Calculated properties

* tetragonal ordered ZrGe0.5Si0.5O4 (#82): GGA-PBEsol cell parameter a 4.805 angstrom, c-axis length 10.50 angstrom, density 5.631 g/cc, nearest-neighbor distance averaged over all atoms 1.790 angstrom, average distance d_avg from Zr to the 8 nearest atoms 2.200 angstrom
* tetragonal CaMnFeAs2 (#119): GGA-PBEsol V/N 16.7 Å³ per atom
* orthorhombic RuNiCu2Al4 (#65), Pd-on-Cu substitution (Pd_Cu), doped with 25% palladium: GGA-PBE cell parameter a 5.816 angstrom, unit-cell edge length b 8.556 angstrom, c-axis length 4.250 angstrom, average of the 14 shortest interatomic distances from the doping site 2.759 angstrom, relative change in mean atomic volume 1.237 %
* YTaBr4Cl4 (P2): SevenNet-l3i5+D3(BJ) (machine-learned potential) enthalpy of formation -1.63 eV per atom
* (001) rocksalt titanium nitride surface, 8.5 Å thin film: GGA-PBE density of electronic states g(E) within roughly 0.2 eV on either side of the Fermi level 0.540 states/eV per atom
* monoclinic In6Ga6P9SbAs2 (#6): LDA (remark: doubtful) hole effective mass (harmonic mean over directions) 0.090 m_e
* TiO2(B) (C2/m), (100) surface, 17.6 Å film: GGA-PBE EA 4.74 eV [experiment: TiO2 (rutile, P42/mnm): electron affinity = 3.9 eV (approximate)]
* rhombohedral ZrTiNO (#160): SevenNet-0 (machine-learned potential) polycrystalline shear modulus in the Voigt-Reuss-Hill approximation 63.41 GPa, VRH Young's modulus 173.0 GPa, elastic constant C11 310.4 GPa, elastic constant C12 192.9 GPa, elastic constant C13 170.1 GPa, elastic constant C33 249.4 GPa
* (11-20) rhombohedral PbCdTe2 surface (#166), 4.4 Å thin film: LDA IP 5.09 eV
* (001) orthorhombic Nb2W surface (#69), 20.6 Å thin film: optB86b-vdW (remark: doubtful: it includes the strain energy of another functional's geometry) surface energy σ 2.44 J/m²
* monoclinic NbZrS2Te2 (#10), nanosheet, 1 monolayer: r²SCAN+rVV10 electron work function 4.88 eV
* tetragonal germanium disulfide (GeS2) (#137), nanosheet, 1 monolayer: PET-MAD-S 1.6+D3(BJ) (machine-learned potential) cleavage energy Ecl 0.30 J/m²
* GeSi2N4 (I-42d), neutral Si-on-Ge antisite, 28-atom cell: GGA-PBEsol average outward movement of the atoms coordinating the defect site -0.088 angstrom, maximum host-atom displacement Δr_max 0.089 angstrom
* hexagonal cesium nickel chloride (CsNiCl3) (#194): PET-OMat-S (machine-learned potential) V/N 27.7 Å³ per atom [experiment: volume = 25.93 Å³/atom (100 K, diffraction)]
* Si3C2Ge (C2), (100) surface, 5.1 Å film: GGA-PBE nearest-neighbor distance averaged over all atoms 1.964 angstrom, extent of the slab's atomic coordinates along the surface normal 4.920 angstrom, shortest interatomic distance 1.829 angstrom
* ZrSSe (P3m1), I substituting for Se, 1 in 9: LDA (remark: doubtful: it includes the strain energy of another functional's geometry) substitution energy -0.23 eV
* monoclinic ordered In0.4Ga0.6N (#5): r²SCAN me* 0.10 m_e
* monoclinic IrPt3Si4 (#6): r²SCAN density of electronic states g(E) within roughly 0.4 eV on either side of the Fermi level 0.212 states/eV per atom
* Ca2Mg2CdO5 (Immm): MACE-MPA-0 (machine-learned potential) enthalpy of formation -2.54 eV per atom
* (010) orthorhombic distrontium silicide surface, 7.7 Å thin film: GGA-PBE electron work function 2.71 eV
* rhombohedral silver indium telluride (AgInTe2) (#166), (11-20) slab, 8.4 Å thin film: optB88-vdW (remark: doubtful: it includes the strain energy of another functional's geometry) surface energy σ 0.45 J/m²
* GeBiSbTe4 (R3m), sheet, 1 layer: LDA calculated band-gap energy 0.91 eV [experiment: bulk GeBiSbTe4 (trigonal, R-3m): band gap = 0.2 eV]
* (010) monoclinic MnPd4Zn surface (#11), 4.1 Å thin film: MACE-MPA-0 (machine-learned potential) (remark: not the ground state) surface energy σ 1.35 J/m²
* triclinic Zn6SSe5 (#1), N-on-Se substitution (N_Se) (site 2 of 5), substitution level 1/10: GGA-PBEsol cell parameter a 3.844 angstrom, unit-cell edge length b 6.368 angstrom, c-axis length 10.26 angstrom, average of the 4 shortest interatomic distances from the doping site 1.951 angstrom, relative change in mean atomic volume -5.563 %